Simulation summary

1. F8 Ga3 in C2/m: DD-r2SCANH with spin-orbit coupling DD-r2SCANH minimum direct gap minus fundamental gap 0.17 eV
2. Cu2ZnGeO4 in Pc, (010) surface: r²SCAN surface energy 0.68 J/m²
3. Ir4 Mn1 Re3 in Pmma: r²SCAN maximum on-site magnetic moment 3.53 μ_B, saturation magnetisation μ_0M_s 0.00 T, Fermi-level spin polarization magnitude 0.00 %, energy of the lowest non-ferromagnetic order relative to the ferromagnetic state -281 meV per magnetic atom
4. Au1 K1 Na2 O2 in C2/c: r²SCAN cell volume per atom 18.9 A^3/atom [experimental value: Au1 K1 Na2 O2 (Pnnm): volume = 18.71 Å³/atom (diffraction)]